Computed values

| Formula | Space group | Case | measured | Functional | Remark | Result |
|---|---|---|---|---|---|---|
| Fe2CoNiB4 | Pm | ε_biax = +1% in the (001) plane | - | DFT-PBE | - | density of states N(E) averaged over approximately EF ± 0.2 eV 0.500 states/eV per atom; near-EF spin polarization -57.00 %; highest spin moment of any atom 0.791 μB; E(ε) − E(0) 1.995 meV/atom; ⟨σ∥⟩ (tension positive) 3.855 GPa |
| Ba3Ti2SnO9 | Cm | - | - | DFT-PBE | - | formation enthalpy -2.8 eV/atom |
| Cs2InCoF6 | Fm-3m | - | - | DFT-PBEsol | - | density of states N(E) averaged over approximately EF ± 0.2 eV 0.870 states/eV per atom; near-EF spin polarization -92.68 %; highest spin moment of any atom 2.478 μB |
| EuCd2PSb | P3m1 | - | - | MACE-MPA-0 (machine-learned potential) | - | atomic volume 27 Å^3/atom |
| 2H-SnS2 | P-3m1 | +2.4% biaxial strain in the (0001) plane, other dimensions held | unstrained SnS2 (P-3m1): band gap 2.2 eV (298 K, direct) | TASK | - | calculated electronic band gap 1.8 eV |
| NaGe3 | Pm-3m | - | - | PET-OMAD-S (machine-learned potential) | - | bulk modulus 52 GPa |
| Ti2TaWCo8 | R3m | (0001)-plane biaxial strain: +2%, cell clamped out of plane | - | DFT-PBE | - | density of states N(E) averaged over approximately EF ± 0.4 eV 1.587 states/eV per atom; near-EF spin polarization -14.20 %; highest spin moment of any atom 0.735 μB; ⟨σ∥⟩ (tension positive) 9.459 GPa |
| Y2O3 | R-3c | -2.4% biaxial strain in the (11-20) plane | unstrained Y2O3 (cubic, Ia-3): band gap 5.6 eV | DFT-r2SCAN | - | calculated electronic band gap 4.9 eV |
| Mn2STe | Cm | - | - | DFT-PBE | - | formation enthalpy -0.2 eV/atom |
| BaSrHf2O6 | P4/mmm | at 6 GPa | - | DFT-PBE | doubtful | directionally averaged hole effective mass (harmonic mean) 1.242 m_0 |
| ZrSe2 | P42/nmc | - | - | MACE-MPA-0 (machine-learned potential) | - | relative energy E_rel (reference: P21/c structure) 152.1 meV/atom |
| Zr2HfGeSi2N8 | Cm | - | - | DFT-PBEsol | - | atomic volume 12 Å^3/atom |
| MgZnO2 | R-3m | [0001] axis strained uniaxially by -0.75% | MgZnO2 (alloy, P63mc): band gap 4.5 eV (film) | PBE+U+D3(BJ)-ATM | - | calculated lowest direct band-gap energy E_dir 3.192 eV |
| R8 Si | - | ε_biax = +2% in the (0001) plane | - | DFT-PBEsol | - | E(ε) − E(0) 8.867 meV/atom; ⟨σ∥⟩ (tension positive) 3.787 GPa |
| Al2PAs | R3m | - | - | PBE+D3(BJ) | - | bulk modulus 79 GPa |
| 4H-Cu | P6_3/mmc | - | - | PW91 | - | density of states N(E) averaged over approximately EF ± 0.2 eV 0.316 states/eV per atom |
| bcc In | - | - | In (I4/mmm): volume 26.14 Å³/atom (diffraction) | PET-MAD-S 1.6 (machine-learned potential) | - | atomic volume 26 Å^3/atom |
| wurtzite AlN | P6_3mc | - | AlN (F-43m): highest zone-centre phonon 646 cm⁻¹ (film, infrared spectroscopic ellipsometry) | PBEsol+D3 | without LO-TO splitting | top zone-centre optical mode 729 cm⁻¹ |
| Ga3O4 | Fd-3m | [001] axis strained uniaxially by -0.8% | - | DFT-r2SCAN | - | density of states N(E) averaged over approximately EF ± 0.4 eV 0.203 states/eV per atom; E(ε) − E(0) 0.307 meV/atom; uniaxial stress σ (positive in tension) -1.115 GPa |
| Zn2ZrTiO6 | C2/m | ε_biax = -1% in the (001) plane | - | DFT-PBE | - | atomic volume 13 Å^3/atom |
| h-BN | - | - | BN (hexagonal (layered), P63/mmc): smallest direct gap 6.42 eV (film, 300 K, photocurrent excitation spectroscopy) | HSE06@PBE | - | calculated lowest direct band-gap energy E_dir 4.868 eV |
| Sc2Ru3Cu3C2 | P4mm | - | - | PET-MAD-S 1.6 (machine-learned potential) | - | relative energy vs. P-4m2 ordering -16.79 meV/atom |
| PbTiO2Te | Pmm2 | - | - | revPBE | doubtful: it includes the strain energy of another functional's geometry | formation enthalpy -1.4 eV/atom |
| rhombohedral NaNiO2 | - | - | - | DFT (LDA) | - | calculated electronic band gap 0.0 eV |